Calculated properties

Crystal	Symmetry	Case	Method	Remark	Bulk modulus B [GPa]	experiment
Al3BP4	P-43m	-	PET-OMAD-S (machine-learned potential)	-	97	-
Sr2ZnP2	I4/mmm	-	PET-MAD-S 1.6 (machine-learned potential)	-	39	-
InScN2	P4/mmm	-	PET-OMAD-S (machine-learned potential)	-	182	-
Al2AgTi	I-4m2	-	EAM (force field)	-	82	-
AlB2N2P	P3m1	-	MACE-MPA-0 (machine-learned potential)	-	207	-
B2 ZrRu	Pm-3m	-	PET-OMAD-S (machine-learned potential)	-	184	-
VTaGe	P3m1	-	PBEsol	-	167	-
purple plague (gold dialuminide)	-	-	PBEsol	-	116	-
rock-salt thallium monochloride	Fm-3m	-	PBEsol	-	24	TlCl (Pm-3m): bulk modulus 24 GPa (adiabatic)
Cd2SeTe	R3m	-	PBEsol	-	46	-
Al2CuRh	Fm-3m	-	PBEsol	-	170	-
AuCaSb	F-43m	-	PET-OMAD-S (machine-learned potential)	-	62	-
L12 In3Y	-	keeping the YSn3 lattice	PET-MAD-S 1.6 (machine-learned potential)	-	44	-
ThCr2Si2-type Zn2BaP2	-	-	PET-OMAD-S (machine-learned potential)	-	59	-
B2AlP2As	P3m1	-	MACE-MPA-0 (machine-learned potential)	doubtful: it relaxed to a cell whose proportions differ from the given one's by over 8%	92	-
AgLaSb2	P4/nmm	P = 4 GPa	PBEsol	-	88	AgLaSb2 (tetragonal ZrCuSiAs-type, P4/nmm): bulk modulus 67.5 GPa (powder, 300 K, synchrotron XRD under pressure)
anatase (titanium(IV) oxide)	-	P = 5 GPa	PET-OMAD-S (machine-learned potential)	-	197	TiO2 (anatase, I41/amd) at ambient pressure: bulk modulus 179 GPa
BaAuSb	P63/mmc	-	PBEsol	-	52	-
LiO3Br	R3m	-	SevenNet-0 (machine-learned potential)	-	17	-
zinc-blende cadmium(II) telluride	-	-	PBEsol	-	41	bulk modulus 42 GPa (zincblende)
T2-Al2MgC2	-	-	PBEsol	-	138	-
ZnLa	Pm-3m	P = 6 GPa	PBEsol	-	76	-
ZnMgO2	R-3m	-1.6% uniaxial deformation along [1-100]	PBEsol	-	178	-
Mg5Al3	Amm2	-	PBEsol	-	51	-